Computed values

A (110) slab of white tin (Sn) (slab thickness = 6.2 Å) was studied in PBEsol, where its surface energy equals 0.7 J/m^2. In the lab, Sn (I41/amd) shows a mean surface energy of 0.68 J/m² (solid at melting point).
A (001) slab of Hf2ZrCN2 (I4/mmm, no. 139) (slab thickness = 6.9 Å) was studied in PBEsol, where its density of states within about 0.2 eV of the Fermi energy equals 0.251 states/eV per atom.
Within HSE06@PBE, a (110) slab of zinc-blende GaP (F-43m, no. 216) (slab thickness = 9.6 Å) is found to have an electron affinity (EA) of 4.2 eV. As measured, the (110) surface of GaP (F-43m) has an electron affinity of 3.74 eV ((110) face, photoemission ionisation energy less the band gap).
Within MACE-MPA-0 (machine-learned potential), a (11-20) slab of PtNiTe2 (R3m, no. 160) (slab thickness = 7.8 Å) is found to have a surface energy of 0.6 J/m^2.
Within PBE, Li4H3ZnN3 (Imm2, no. 44) is found to have a GH of 44.13 GPa and an E_Hill of 104.8 GPa.
Within PBEsol, the (11-20) surface of TaNbN (P3m1) (7.7 Å film) is found to have an average nearest-neighbor distance of 2.082 Å, a z_max − z_min of the slab's atomic positions of 6.179 Å and a shortest interatomic distance d_min of 2.004 Å.
Within WC, a (010) slab of InGaAlAs3 (Imm2, no. 44) (slab thickness = 10.3 Å) (remark: doubtful: it includes the strain energy of another functional's geometry) is found to have a surface energy of 0.7 J/m^2.
Within PET-OMat-S+D3(BJ) (machine-learned potential), an ultrathin sheet of WSSe (P-3m1, no. 164) (number of layers: 3) is found to have a cleavage energy of 0.6 J/m^2.
Within PBE, a (111) slab of bcc Tl (slab thickness = 9.2 Å) is found to have a calculated band gap of 0.0 eV. In the lab, bulk Tl (P63/mmc) shows a band gap of 0 eV (a metal, no gap).
Within PBE, a (110) slab of Fe3Si (Fm-3m, no. 225) (slab thickness = 5.9 Å) is found to have a density of states within about 0.2 eV of the Fermi energy of 0.907 states/eV per atom, a spin polarization P close to the Fermi level of -39.46 % and a largest local spin magnetic moment μ_spin of 2.632 μB.
Pt3CoSi4 (Cmc21) was studied in PET-OMat-S (machine-learned potential), where its volume equals 14 Å^3/atom.
A (110) slab of SrCaSbI (P4/mmm, no. 123) (slab thickness = 13.2 Å) was studied in PBE+D3(BJ), where its calculated smallest direct gap equals 0.361 eV.
A neutral N-site vacancy (next to 1 Al and 3 B) in AlBN2 (R3m, no. 160) (relative to the pure elements, supercell of 28 atoms) was studied in PBEsol, where its defect formation enthalpy ΔHf equals 4.6 eV.
Within PBEsol, Sb on the Se site in PdSe2 (Pa-3, no. 205) (6.25% Sb substitution) is found to have a density of states within about 0.4 eV of the Fermi energy of 0.549 states/eV per atom.
HfZrTi2NbN5 (Imm2, no. 44) was studied in r²SCAN, where its calculated band gap equals 0.0 eV.
In6AlBN2P6 (Imm2, no. 44) was studied in PET-OMAD-S (machine-learned potential), where its heat of formation equals -0.1 eV per atom.